With DFT (PBE), we obtain for trigonal Pb$_{2}$CoSe$_{2}$Te (space group P3m1, no. 156) a D(E) averaged from about 0.2 eV below to about 0.2 eV above E$_{F}$ of 0.367 states/eV per atom.

With DFT (PBEsol), we obtain for rhombohedral Nb$_{2}$CSi (space group R$\bar{3}$m, no. 166) an enthalpy of formation of -0.50 eV atom⁻¹.

With DFT (PBEsol), we obtain for CuAu-ordered InGaSb2 (space group P-4m2) an enthalpy of formation of -0.08 eV atom⁻¹.

As measured, Ag2O (Pn-3m) has a band gap of 1.2 eV (300 K). With HSE03, we obtain for cuprite-type Ag$_{2}$O a theoretical band gap of 0.88 eV.

With PBEsol+U, we obtain for TlKMnF4 (space group I4mm) a maximum spin magnetic moment on a single atom of 4.531 Bohr magnetons and a hole effective mass (harmonic mean over directions) of 1.108 m0.

Calculations on orthorhombic In$_{4}$TeSe$_{2}$S (space group Fmm2, no. 42) (-2% biaxial strain in the (001) plane) with DFT (PBEsol) yield a V/N of 26.4 Å³ per atom.

Calculations on rhombohedral Ge$_{5}$SiC$_{2}$ (space group R3m, no. 160) (-1% biaxial strain in the (0001) plane) with PET-MAD-S 1.6 (machine-learned potential) yield a V/N of 16.4 Å³ per atom.

Calculations on orthorhombic AgCu$_{3}$Ni$_{2}$Sn$_{2}$ (space group Amm2, no. 38) (-3% biaxial strain in the (010) plane) with DFT (PBE) yield a V/N of 14.7 Å³ per atom.

With PBE+U, we obtain for triclinic Na$_{3}$Cr$_{6}$Ag$_{2}$O$_{12}$ (space group P$\bar{1}$, no. 2) a maximum spin magnetic moment on a single atom of 2.960 Bohr magnetons.

With DFT (PBE), we obtain for tetragonal TiV$_{4}$CuBi$_{2}$ (space group I4/mcm, no. 140) an enthalpy of formation of 0.26 eV atom⁻¹.

Calculations on a sheet of V2S3Se with DFT (PBE) (remark: doubtful) yield a work function Φ of 5.05 eV.

Calculations on InSbNi2O6 (space group R3) (-1% biaxial strain in the (0001) plane) with PET-OMat-S+D3(BJ) (machine-learned potential) yield a strain energy per atom of 2.067 meV atom⁻¹ and a mean in-plane stress (negative in compression) of -3.080 GPa.

With DFT (PBEsol), we obtain for tetragonal HfZrN$_{2}$ (space group P4/mmm, no. 123) a Debye characteristic temperature from elastic data of 576.1 K.

With DFT (PBEsol), we obtain for orthorhombic Ta$_{3}$V (space group Cmmm, no. 65) a D(E) averaged from about 0.2 eV below to about 0.2 eV above E$_{F}$ of 1.474 states/eV per atom and a mean magnitude of the group velocity on the Fermi surface of 3.745 10⁵ m/s.

With PET-OMAD-S (machine-learned potential), we obtain for monoclinic In$_{3}$Ga$_{2}$AlN$_{6}$ (space group Cm, no. 8) a compression modulus of 155 GPa.

Calculations on monoclinic Ge$_{7}$Se$_{6}$Te (space group C2/m, no. 12) with DFT (PBEsol) yield a lattice parameter a of 17.31 Å, a unit cell dimension b of 3.971 Å, a unit-cell parameter c of 9.715 Å, a calculated density of 5.954 g/cm3, an average nearest-neighbor distance ⟨d$_{NN}$⟩ of 2.779 Å and a lattice parameter β (conventional cell) of 112.0 degrees.

Calculations on orthorhombic TiSi (space group Cmmm, no. 65) (-3.6% uniaxial strain along [001], other dimensions held) with r2SCAN meta-GGA yield a D(E) averaged from about 0.2 eV below to about 0.2 eV above E$_{F}$ of 0.518 states/eV per atom and a mean magnitude of the group velocity on the Fermi surface of 4.980 10⁵ m/s.

With DFT (PBEsol), we obtain for a two-dimensional (2D) nanosheet of Mg$_{2}$Cd$_{2}$I$_{5}$Cl$_{3}$ an ionisation energy of 6.10 eV.

In the lab, BaMnO3 (P63/mmc) shows an ordered moment of 1.31 μB (for Mn, 1.7 K, neutron powder diffraction). Calculations on 2H-BaMnO$_{3}$ (space group P6$_{3}$/mmc, no. 194) (spins ferromagnetic) with AM05 yield a maximum spin magnetic moment on a single atom of 2.454 Bohr magnetons.

Calculations on HfSi3C2Ge2 (space group P3m1) with rev-vdW-DF2 yield a D(E) averaged from about 0.4 eV below to about 0.4 eV above E$_{F}$ of 0.267 states/eV per atom.

Calculations on tetragonal HfAu$_{2}$ (space group I4/mmm, no. 139) (at 2 GPa) with DFT (PBEsol) (remark: without LO-TO splitting) yield a highest Γ-point phonon frequency of 152 cm^-1.

With DFT-LDA, we obtain for a two-dimensional (2D) nanosheet of SnAs$_{2}$Se$_{2}$Te$_{2}$ (on the lattice of SnSb2Se2Te2) (remark: doubtful) a work function Φ of 5.19 eV.

With DFT (PBE), we obtain for monoclinic NbCr$_{3}$C$_{4}$ (space group C2/m, no. 12) (no spin) a D(E) averaged from about 0.4 eV below to about 0.4 eV above E$_{F}$ of 0.891 states/eV per atom and a ΔE vs. ferromagnetic start of 63.23 meV per Cr atom.

With rev-vdW-DF2, we obtain for monoclinic ZrTiWSi$_{6}$ (space group P2, no. 3) (remark: doubtful: it includes the strain energy of another functional's geometry) an enthalpy of formation of -0.43 eV atom⁻¹.